Calculated properties

Hf3W2Si3B in P63/mcm, (10-10) surface; r²SCAN; surface energy per unit area 1.98 J m⁻²
trigonal AlFeBP3O12 in P-3; PBE0; enthalpy of formation -2.43 eV per atom
rhombohedral Al2CaSb2 in R-3m; r²SCAN+rVV10; atomic volume 28.2 Å³ per atom
hexagonal gallium(III) sulfide in P6_1; r²SCAN; atomic volume 22.0 Å³ per atom; vs experiment: Ga2S3 (Cc): volume 21.34 Å³/atom (294 K, diffraction)
tetragonal GaCd2Mg4Li in I4/mcm; r²SCAN; enthalpy of formation -0.13 eV per atom
hexagonal SnAs (tin arsenide) in P6_3/mmc; r²SCAN+rVV10; enthalpy of formation -0.06 eV per atom
HgSi3C3 in Pm-3n; r²SCAN; net spin moment 0.00 μB/atom
tetragonal In2AsP in P-4m2; r²SCAN+rVV10; enthalpy of formation -0.35 eV per atom
orthorhombic PtZn2O4 in Imma, temperature: 300; Boltzmann equation in r²SCAN; r2SCAN direction-averaged lattice thermal conductivity κL at 300 K 20.3 W m⁻¹ K⁻¹; minimum principal component of κph(300 K) from the BTE at the r²SCAN level 15.22 W m⁻¹ K⁻¹; highest-to-lowest directional ratio of lattice thermal conductivity κl at 300 K obtained by solving the BTE with r2SCAN force constants 1.84; average phonon linewidth-to-frequency ratio at 300 K from the Boltzmann transport equation with r2SCAN 1.46 %; relative coherence contribution to the lattice thermal conductivity at 300 K (BTE, r2SCAN) 1.59 %
cubic RuSi (ruthenium monosilicide) in F-43m; r²SCAN+rVV10; theoretical density 5.87 g/cm³; energy above the lowest-energy combination of other phases 987 meV atom⁻¹; cohesive energy 5.44 eV per atom; vs experiment: RuSi (cubic): density 8.3 g/cm³ (from unit cell size, the other of two cubic modifications, X-ray powder diffraction)
cubic MoSI in F-43m; r²SCAN; bulk modulus 49 GPa
In5F12 in Im-3; r²SCAN+rVV10; a-axis plasma frequency 2.11 eV; b-axis plasma energy ħω_p 2.11 eV; ωp (E ∥ c) 2.11 eV; intraband plasma frequency maximised over crystal directions 2.11 eV
β-beryllium oxide; r²SCAN; theoretical smallest direct gap 8.12 eV; vs experiment: BeO (wurtzite, P63mc): band gap 10.6 eV
tetragonal BiNb in P4/nmm; r²SCAN; modulus of elasticity in shear 29 GPa; modulus of elasticity 72 GPa
Ag2ZnGeTe4 in Pc; Boltzmann equation in r²SCAN+rVV10; relative coherence contribution to the lattice thermal conductivity at 300 K (BTE, r2SCAN) 11.14 %; highest-to-lowest directional ratio of lattice thermal conductivity κl at 300 K obtained by solving the BTE with r2SCAN force constants 1.21; minimum principal component of κph(300 K) from the BTE at the r²SCAN level 0.83 W m⁻¹ K⁻¹; average phonon linewidth-to-frequency ratio at 300 K from the Boltzmann transport equation with r2SCAN 4.24 %; isotropic average of the lattice thermal conductivity tensor at 300 K (Boltzmann transport, r2SCAN meta-GGA) 0.93 W m⁻¹ K⁻¹
monoclinic ScS2 in C2/m; r²SCAN; modulus of elasticity in shear 32 GPa; modulus of elasticity 79 GPa
YSF in P-6m2; r²SCAN; theoretical density 4.59 g/cm³; energy above the lowest-energy combination of other phases 56 meV atom⁻¹; cohesive energy 5.94 eV per atom; vs experiment: YSF (hexagonal β, P63/mmc): density 3.93 g/cm³ (293 K, directly measured, not X-ray, direct density measurement)
rhombohedral Re4VTa2Hf in R-3m; r²SCAN; net spin moment 0.00 μB/atom
In2SeS2 in P-3m1; r²SCAN+rVV10; net spin moment 0.00 μB/atom
tetragonal (NH4)2SiF6 (ammonium hexafluorosilicate) in I4/m; rev-vdW-DF2; theoretical density 2.07 g/cm³; energy above the lowest-energy combination of other phases -37 meV atom⁻¹; vs experiment: (NH4)2SiF6 (cryptohalite, Fm-3m): density 2.004 g/cm³ (natural material, slightly impure)
monoclinic SnPb2O6 in C2/m, temperature: 300; r²SCAN; r2SCAN Boltzmann-transport lattice thermal conductivity κl along the best-conducting direction at 300 K 22.77 W m⁻¹ K⁻¹; Tr(κL)/3 of the isotopically pure material at 300 K (BTE, r2SCAN functional) 13.12 W m⁻¹ K⁻¹; Γ_4ph/Γ_total of heat-carrying phonons at 300 K (r2SCAN, BTE) 6.8 %; κ-weighted median phonon MFP (r2SCAN, BTE, 300 K) 57.6 nm; κph,a (300 K, r2SCAN BTE) 8.49 W m⁻¹ K⁻¹; r2SCAN lattice thermal conductivity κL in the b direction at 300 K from the phonon Boltzmann equation 22.77 W m⁻¹ K⁻¹
LaLuTi2O5S2 in I4mm; r²SCAN; atomic volume 15.3 Å³ per atom
orthorhombic Tl2SiTe3 in Pnma, temperature: 300; r²SCAN+rVV10; phonon thermal conductivity along the c axis at 300 K from r2SCAN Boltzmann transport calculations 0.20 W m⁻¹ K⁻¹
rhombohedral AlInTe2 in R3m; r²SCAN; enthalpy of formation -0.46 eV per atom